LiSrSb (P4/nmm)
functional: PET-OMat-S (machine-learned potential)
lowest optical phonon at the zone centre (negative if imaginary): 73.48 cm⁻¹
mean lattice thermal conductivity at 300 K: 5.424 W/(m K)
lattice thermal conductivity across the c axis at 300 K: 6.069 W/(m K)
lattice thermal conductivity along the c axis at 300 K: 4.135 W/(m K)
mean lattice thermal conductivity at 300 K with a single isotope of each element: 5.583 W/(m K)

PdNiO2 (R-3m), -0.5% biaxial strain in the (0001) plane
functional: MACE-MPA-0 (machine-learned potential)
lowest optical phonon at the zone centre (negative if imaginary): 109.5 cm⁻¹

Cd4HgS3Te2 (R3m), +6.75% shear strain between [11-20] and [1-100]
functional: DFT (PBEsol)
remark: doubtful: differences from other cells or methods may come from unequal k-meshes, smearings or other settings
lowest optical phonon at the zone centre (negative if imaginary): 19.73 cm⁻¹

Ta10VMo (C2/m)
functional: r2SCAN meta-GGA
lowest optical phonon at the zone centre (negative if imaginary): 85.17 cm⁻¹

BaLaZn2Si2 (P-3m1)
functional: DFT (PBEsol)
lowest optical phonon at the zone centre (negative if imaginary): 72.62 cm⁻¹

CoPdAgIn (Pmmm), +4.5% shear strain between [001] and [010]
functional: DFT (PBEsol)
remark: doubtful: it relaxed to a cell whose proportions differ from the given one's by over 8%
lowest optical phonon at the zone centre (negative if imaginary): 81.47 cm⁻¹

barium pyrophosphate (Ba2P2O7) (C2/m)
functional: BEEF-vdW
lowest optical phonon at the zone centre (negative if imaginary): -50.30 cm⁻¹

MgSiO3 (R32)
functional: DFT (PBEsol)
lowest optical phonon at the zone centre (negative if imaginary): 220.6 cm⁻¹
mean electronic relative permittivity: 3.263
mean linear thermal expansion coefficient at 300 K: 6.541 10⁻⁶/K
thermal expansion coefficient across the c axis at 300 K: 7.077 10⁻⁶/K
thermal expansion coefficient along the c axis at 300 K: 5.468 10⁻⁶/K
mean Grüneisen parameter at 300 K: 1.376
observed: MgSiO3 (Pbca): electronic permittivity 2.76 (along a, 60 K, polarised infrared reflectance), linear thermal expansion coefficient 9.6 10⁻⁶/K (along c, 293 K, diffraction); MgSiO3 (orthorhombic): Grüneisen parameter 0.926 (298 K, from measured expansion, bulk modulus and heat capacity); MgSiO3 (phase not stated): linear thermal expansion coefficient 7.8 10⁻⁶/K (ceramic); MgSiO3 (steatite): linear thermal expansion coefficient 10.83 10⁻⁶/K (298 to 1773 K)

GeSiC2 (P-6m2), +0.5% uniaxial strain along [1-100]
functional: r²SCAN+D3(BJ)
lowest optical phonon at the zone centre (negative if imaginary): 36.61 cm⁻¹
mean lattice thermal conductivity at 300 K: 58.15 W/(m K)
lattice thermal conductivity across the c axis at 300 K: 86.21 W/(m K)
lattice thermal conductivity along the c axis at 300 K: 2.034 W/(m K)
mean lattice thermal conductivity at 300 K with a single isotope of each element: 61.30 W/(m K)

Cr3Ge (Pm-3n)
functional: PET-OMAD-S (machine-learned potential)
lowest optical phonon at the zone centre (negative if imaginary): 156.5 cm⁻¹

SrAg5Ga (I-4m2)
functional: DFT (PBEsol)
lowest optical phonon at the zone centre (negative if imaginary): 45.44 cm⁻¹
resistivity from phonons at 300 K (in the basal plane): 18.90 μΩ cm
resistivity from phonons at 300 K (along c): 22.74 μΩ cm
electron-phonon coupling constant λ: 0.410
electrons' mean free path at 300 K: 8.750 nm

CaAg4Sb2 (R-3m)
functional: r2SCAN meta-GGA
lowest optical phonon at the zone centre (negative if imaginary): 45.91 cm⁻¹